{"compound": "PtCoO2", "space_group": "No. 166", "system": "+3% biaxial strain in the (10-10) plane, other dimensions held", "method": "DFT (r2SCAN)", "lowest optical phonon at the zone centre (negative if imaginary) [cm⁻¹]": 155.8}
{"compound": "RhSn2", "space_group": "No. 140", "method": "AM05", "density of states within about 0.2 eV of the Fermi level [states/eV per atom]": 0.398}
{"compound": "Ga2AlBP4", "space_group": "No. 156", "system": "-1.5% biaxial strain in the (10-10) plane", "method": "DFT (r2SCAN)", "calculated band gap [eV]": 0.81}
{"compound": "LaGaF6", "space_group": "No. 148", "method": "DFT-PBEsol", "static dielectric constant": 6.8}
{"compound": "Au3Al2RhS6", "space_group": "No. 12", "method": "GW (G0W0 from HSE06)", "calculated band gap [eV]": 2.62}
{"compound": "Fr2Na3ICl4", "space_group": "Cm", "method": "DFT-PBEsol", "remark": "doubtful", "hole mass (harmonic mean over directions) [m_e]": 1.478}
{"compound": "Pb2SnSe2Te", "space_group": "No. 164", "system": "+1.5% biaxial strain in the (10-10) plane", "method": "HISS", "volume [Å³/atom]": 30.6}
{"compound": "YInSe3", "space_group": "No. 156", "method": "MACE-MPA-0+D3(BJ) (machine-learned potential)", "elastic constant C44 [GPa]": 9.18, "Poisson's ratio (Hill average)": 0.335}
{"compound": "Ta2WIr", "space_group": "No. 225", "method": "hybrid DFT (HSE06)", "calculated band gap [eV]": 0.00}
{"compound": "Ba4PoTe3", "space_group": "Pm-3m", "method": "hybrid DFT (HSE06)", "electron effective mass [m_e]": 0.36}
{"compound": "Ca2HgZnS4", "space_group": "R3m", "method": "vdW-DF2", "electron effective mass [m_e]": 0.19}
{"compound": "Ga5N2As3", "space_group": "No. 119", "method": "DFT (r2SCAN)", "volume [Å³/atom]": 17.4}
{"compound": "cinnabar (HgS)", "space_group": "P3221", "system": "+0.75% uniaxial strain along [0001]", "method": "DD-r²SCANH", "calculated smallest direct gap [eV]": 2.396, "measured": "unstrained HgS (P3221): band gap 2.0 eV"}
{"compound": "InGa3Te3S", "space_group": "No. 156", "system": "at 1 GPa", "method": "r²SCAN+D3(BJ)", "lattice constant a [Å]": 3.999, "lattice constant c [Å]": 16.43, "density [g/cm³]": 5.392, "mean distance to the nearest neighbour [Å]": 2.554, "shortest distance from In to its first shell of neighbours [Å]": 2.549, "longest distance from In to its first shell of neighbours [Å]": 2.601}
{"compound": "MgAgZn2Se4", "space_group": "I-42m", "method": "DFT-PBEsol", "calculated band gap [eV]": 0.00}
{"compound": "stannite CuMn2InSe4", "system": "-2.25% biaxial strain in the (001) plane", "method": "LDA+U+SOC", "magnetic moment [μB/atom]": 0.00}